Calculations on Ga4Al12GeAs15 in R3m with r²SCAN yield an average volume per atom of 22.9 Å3/atom.
With r2SCAN+U+rVV10, we obtain for Cu₂Ti₃O₈ in C2/m an average volume per atom of 10.8 Å3/atom.
Calculations on TiVSi in P6̄2m with PBEsol yield an average volume per atom of 14.1 Å3/atom.
With r²SCAN, we obtain for Mn₂RuAg in P4/mmm an average volume per atom of 14.9 Å3/atom.
With r²SCAN, we obtain for Er₃Zn₄Si₄ in Fmm2 an average volume per atom of 18.6 Å3/atom.
In the lab, SrSiO3 (C2/c) shows a volume of 14.87 Å³/atom (293 K, diffraction). With r2SCAN+rVV10, we obtain for SrSiO3 in Cmcm an average volume per atom of 14.7 Å3/atom.
With r²SCAN, we obtain for Sc₇Si₆S in Pmmn an average volume per atom of 18.0 Å3/atom.
With HSEsol, we obtain for LiCuCdSiSe₄ in I4̄ an average volume per atom of 22.8 Å3/atom.
With r²SCAN, we obtain for TlPaO₃ in Fd3̄m an average volume per atom of 19.0 Å3/atom.
With r²SCAN, we obtain for RbBa2Sr2Ca2H5S4 in I4/mmm an average volume per atom of 23.3 Å3/atom.
Calculations on Na₃Mo₃Sb₂As in P2₁/m (no spin) with r2SCAN+rVV10 yield an average volume per atom of 22.7 Å3/atom.
With r2SCAN+rVV10, we obtain for Si₃Te₄ in R3̄m an average volume per atom of 25.4 Å3/atom.
Calculations on MnGa₃Nb₁₁WO₃₆ in P1 with r2SCANh yield an average volume per atom of 11.8 Å3/atom.
Calculations on Pa₂GeO₆ in P2₁/m with r2SCAN+rVV10 yield an average volume per atom of 14.7 Å3/atom.
With r2SCANh, we obtain for ThZnAsN in P4/nmm an average volume per atom of 18.9 Å3/atom.
Calculations on Sr₃TaF₁₁ in Cmce with r2SCAN+rVV10 yield an average volume per atom of 13.9 Å3/atom.
With r²SCAN, we obtain for Ni₂CoO₆ in Pnnm an average volume per atom of 8.5 Å3/atom.
With r2SCAN+rVV10, we obtain for CdTeI₆ in R3̄ an average volume per atom of 38.4 Å3/atom.
Calculations on CsLaIr4Ge2Si2 in P4/mmm with PBEsol yield an average volume per atom of 20.7 Å3/atom.
Calculations on Sr₆Ti₂V₃O₁₆ in I4/mmm with SCAN yield an average volume per atom of 11.9 Å3/atom.
Calculations on KV₂O₅ in P2₁/c with r²SCAN yield an average volume per atom of 16.2 Å3/atom.
Calculations on Ti₂TaC₃ in P4/nmm with r²SCAN yield an average volume per atom of 10.5 Å3/atom.
With r2SCAN+rVV10, we obtain for Mg3CdTe4 in P-43m an average volume per atom of 33.7 Å3/atom.
With r2SCANh, we obtain for Y₈AgIn₇O₂₄ in P1̄ an average volume per atom of 12.9 Å3/atom.
Experimentally, Sr2TaN3 (C2/c) has a volume of 17.68 Å³/atom (diffraction). Calculations on Sr2TaN3 in C2/c with r²SCAN yield an average volume per atom of 17.8 Å3/atom.
Calculations on α-NiMoO4 in C2/m with r2SCAN+U yield an average volume per atom of 12.3 Å3/atom.
With r2SCAN+U, we obtain for GaMo7Si15AsO48 in P1 an average volume per atom of 11.9 Å3/atom.
Calculations on Sr₁₀Co₄N₉ in P4/n with r²SCAN yield an average volume per atom of 20.2 Å3/atom.
Calculations on Y₂Ti(AsF₆)₄F₆ in P1̄ with r²SCAN yield an average volume per atom of 14.0 Å3/atom.
Calculations on RbLiBa₂Hg₂Se₂S₂F₂ in C2/m with r2SCAN+rVV10 yield an average volume per atom of 24.3 Å3/atom.
Calculations on Zn₆Al₁₀B in R3m with r²SCAN yield an average volume per atom of 15.1 Å3/atom.
With r²SCAN, we obtain for Nd₂GeO₅ in P2₁/c an average volume per atom of 14.5 Å3/atom.